Computed values

[PET-OMat-S (machine-learned potential)] Sc2IrNi2Pt (P-1): volume per atom = 15.4 A^3/atom
[rVV10] Co3CuSe4S4 (C2/m): volume per atom = 17.6 A^3/atom
[SevenNet-l3i5 (machine-learned potential)] ordered Ga0.875Al0.125N (Cm), at 8 GPa: volume per atom = 11.1 A^3/atom
[HSE06] NiZn13 (C2/m): volume per atom = 14.5 A^3/atom
[PBEsol] ScCrO4 (I41/amd), spins ferromagnetic: volume per atom = 11.5 A^3/atom
[r2SCAN+D3(BJ)] WS2 (P-6m2), at 4.5 GPa: volume per atom = 18.1 A^3/atom [measured: WS2 (R3m) at ambient pressure: volume = 17.74 Å³/atom (diffraction)]
[r2SCAN+D3(BJ)] HSF (P212121) (remark: doubtful: it relaxed to a cell whose proportions differ from the given one's by over 8%): volume per atom = 11.9 A^3/atom
[r2SCAN+D4] CS2 (Cmce): volume per atom = 26.1 A^3/atom
[PBE+U] monoclinic Li2CoS2O8: volume per atom = 12.0 A^3/atom [measured: Li2CoS2O8 (Pbca): volume = 11.05 Å³/atom (298 K, diffraction)]
[LDA] WInOBr4 (C2/m): volume per atom = 23.1 A^3/atom
[MACE-MPA-0 (machine-learned potential)] padmaite (PdBiSe): volume per atom = 23.2 A^3/atom
[rev-vdW-DF2] SO2Cl2 (Fdd2), at 1 GPa (remark: doubtful: it relaxed to a cell whose proportions differ from the given one's by over 8%): volume per atom = 19.5 A^3/atom